Simulation summary

Experiment gives HgPdSm (P-62m) a volume of 21.73 Å³/atom (diffraction). At the r2SCAN level, HgPdSm (P6̄2m) shows an average volume per atom of 22.1 A^3/atom.
At the r2SCAN level, HfPtLi₄O₆ (C2) shows a nearest-neighbour Li–O distance of 2.04 Å, a nearest-neighbour Pt–O distance of 2.04 Å and a nearest-neighbour Hf–O distance of 2.09 Å.
According to r2SCAN, PdSc₃Ge₃ (C2/m) has a ⟨q_Bader⟩(Sc) of 1.53 e, a ⟨q_Bader⟩(Pd) of -0.98 e and a ⟨q_Bader⟩(Ge) of -1.20 e.
According to r²SCAN+rVV10, C₁₂H₁₆AuNS (P1̄) has an average volume per atom of 9.6 A^3/atom.
At the r²SCAN+rVV10 shifted to the HSE06 gap level, KNaPu2Br8 (P2/m) shows a long-wavelength refractive index of 1.73, an ε_∞ of 2.98, a RI at 589 nm of 1.75, a Δn(λ → ∞) of 0.075, a birefringence (λ = 589 nm) of 0.082 and an Abbe number of 39.
At the r2SCAN level, Zn₂Pt₄ZrMg (P4/mmm) shows an imaginary part of the interband dielectric function at 3 eV of 16 and an imaginary part of the interband dielectric function at 5 eV of 8.5.
According to r2SCAN, ZnTa₄Si (I422) has a ρλ along the worst axis of 18.5 ×10⁻¹⁶ Ω m².
According to r2SCAN, Pd₂Ni₂Ti₂ZrAs₄ (Pm) has an elastic stiffness C11 of 194 GPa, an elastic stiffness C12 of 104 GPa, an elastic stiffness C13 of 97.3 GPa, an elastic stiffness C22 of 204 GPa, an elastic stiffness C23 of 113 GPa and an elastic stiffness C33 of 265 GPa.
According to r2SCAN, Ir₄Ni₅Si₄ (I4/m) has a nearest-neighbour Ni–Si distance of 2.33 Å and a nearest-neighbour Ir–Si distance of 2.39 Å.
According to r2SCAN, CaPt2Al (P63/mmc) has a R at λ = 450 nm of 51 %, a R at λ = 550 nm of 46 %, a R at λ = 633 nm of 52 % and a R at λ = 650 nm of 54 %.
At the r2SCAN level, Cr₄Mo₂Ge₃C₃ (C2/c) shows a ⟨q_Bader⟩(Mo) of 1.06 e, a ⟨q_Bader⟩(Cr) of 1.05 e, a ⟨q_Bader⟩(Ge) of -0.57 e and a ⟨q_Bader⟩(C) of -1.54 e.
At the r²SCAN+U level, FeBi₂O₆ (P321) shows a ⟨q_Bader⟩(Bi) of 2.44 e, a ⟨q_Bader⟩(Fe) of 1.95 e and a ⟨q_Bader⟩(O) of -1.14 e.